{"compound": "NbSi", "space_group": "Cmmm, orthorhombic", "method": "LDA", "electronic DOS in a window of about ±0.2 eV centered on the Fermi energy [states/eV per atom]": 0.515, "avg. Fermi velocity vF [10⁵ m/s]": 7.260}
{"compound": "In2Ge2O5", "space_group": "P-3m1, trigonal", "method": "LDA", "remark": "doubtful: the gap is so narrow that the bands may be inverted", "average electron effective mass [m_e]": 0.17}
{"compound": "Ta4CoNi3Si4", "space_group": "Pmm2", "method": "r²SCAN+rVV10", "electronic DOS in a window of about ±0.4 eV centered on the Fermi energy [states/eV per atom]": 0.389}
{"compound": "CuAl3P2S2", "space_group": "P-4m2, tetragonal", "method": "HSE06", "calculated E_gap [eV]": 2.3}
{"compound": "In2CS", "space_group": "I-42d, tetragonal", "method": "PBEsol+D3", "average electron effective mass [m_e]": 0.08}
{"compound": "Y2PdMn3Ga4", "space_group": "P-4m2", "method": "r²SCAN", "volume [Å³/atom]": 19}
{"compound": "Mg2HfZrN4", "space_group": "P2/m, monoclinic", "method": "rev-vdW-DF2", "volume [Å³/atom]": 11}
{"compound": "LaYSn2Sb2O12", "space_group": "P31m, trigonal", "system": "(0001) plane strained biaxially by +1.5%", "method": "r²SCAN0", "calculated E_gap [eV]": 4.4}
{"compound": "TeSe3O8", "space_group": "Pm, monoclinic", "system": "+2% [010] uniaxial strain, lateral dimensions fixed", "method": "DD-r²SCANH", "calculated minimum direct band gap [eV]": 5.703, "median energy of optical transitions [eV]": 9.075}
{"compound": "Ir12Co2Ni", "space_group": "I4/m, tetragonal", "system": "(001) plane strained biaxially by -0.8%", "method": "PBEsol", "electronic DOS in a window of about ±0.4 eV centered on the Fermi energy [states/eV per atom]": 1.116, "spin polarization ratio near the Fermi energy [%]": -1.86, "maximum atom-resolved spin moment [Bohr magnetons]": 1.135, "ΔE vs. the undeformed cell [meV per atom]": 3.217, "avg. in-plane stress (+ = tension) [GPa]": -4.785}
{"compound": "SrMg2Sb2O8", "space_group": "R-3, rhombohedral", "method": "PBEsol", "harmonic mean of the directional hole effective masses [m_e]": 2.497}
{"compound": "NpNi2", "space_group": "R-3m, rhombohedral", "system": "+1.5% uniaxial strain parallel to [0001]", "method": "PET-OMat-S (machine-learned potential)", "volume [Å³/atom]": 14, "expt.": "unstrained NpNi2 (Fd-3m): volume = 14.90 Å³/atom (diffraction)"}
{"compound": "SnSi2O6", "space_group": "C222, orthorhombic", "method": "PBEsol", "average electron effective mass [m_e]": 0.62}
{"compound": "Y4Si2SeS", "space_group": "R3m", "method": "r²SCAN", "crystal density [g cm⁻³]": 4.398, "⟨dNN⟩ [Å]": 2.867, "length of lattice vector a [Å]": 4.027, "length of lattice vector c [Å]": 84.32, "mean bond length between the Si site and its 6 nearest neighbours [Å]": 2.839}
{"compound": "C2H7N3O2", "space_group": "P-1, triclinic", "method": "r²SCAN+D4", "average electron effective mass [m_e]": 3.25}
{"compound": "Ta2CrGe3C6", "space_group": "P3m1", "method": "SCAN", "remark": "doubtful: it includes the strain energy of another functional's geometry", "formation enthalpy [eV/atom]": 0.3}